First-principles data

In experiments on PbS (rocksalt, Fm-3m), the smallest direct gap is 0.41 eV (300 K, direct). According to HSE06, PbS (lead sulfide) (space group P2_13) has a calculated Eg^dir of 2.31 eV.

According to r2SCAN, LaCrS3 (lanthanum chromium sulfide) (space group Pnma) has a lowest energy among non-FM spin configurations, referenced to FM of -4 meV per magnetic atom.

At the HSE06 level, CsIO4 (space group I4_1/a) shows a calculated Eg^dir of 4.75 eV.

At the r2SCAN level, CaSc3SbTe4 (space group P2_1/m) shows a magnetic moment of 0.00 μ_B/atom.

At the r2SCAN+rVV10 level, Mg3As2Cl12 (space group P3) shows a formation enthalpy of -1.59 eV/atom.

According to r2SCAN+rVV10, SiP2 (space group R3) has a formation enthalpy of 0.00 eV/atom.

In the lab, NbSe2Br2 (C2/m) shows a volume of 25.58 Å³/atom (293 K, diffraction). According to r2SCAN+rVV10, NbSe2Br2 (space group C2/m) has an atomic volume of 25.7 Å³ per atom.

At the PBE level, Ta3Mn3B2C (space group P-62m) shows a formation enthalpy of -0.51 eV/atom.

According to r2SCAN+U, CoAl2F9 (cobalt aluminum fluoride) (space group P-3m1) has an atomic volume of 12.3 Å³ per atom.

At the HSE06 level, Ba12Ho7AlO24 (barium holmium aluminum oxide) (space group P2) (remark: 4f moments left out) shows a magnetic moment of 0.00 μ_B/atom.

At the r2SCAN level, NaTcO(PO4) (space group Pnma) shows a magnetic moment of 0.00 μ_B/atom.

According to HSE06 with spin-orbit coupling, Li5CuSe3 (space group Imm2) has a calculated electronic band gap of 3.10 eV.

According to r2SCAN+U, CoCrVO5 (cobalt chromium vanadium oxide) (space group C2/c) has a formation enthalpy of -2.09 eV/atom.

At the r2SCAN level, Ca5V4O9 (space group I4/mmm) shows a density ρ of 4.24 g/cm3, a ΔE vs. competing phases of 81 meV per atom and a cohesion energy of 5.75 eV/atom.

At the HSE06 level, InMo3S3 (space group P63/m) shows a calculated electronic band gap of 0.00 eV.

According to r2SCAN+U+rVV10, CoTeO4 (space group P21/c) has a magnetic moment of 0.00 μ_B/atom.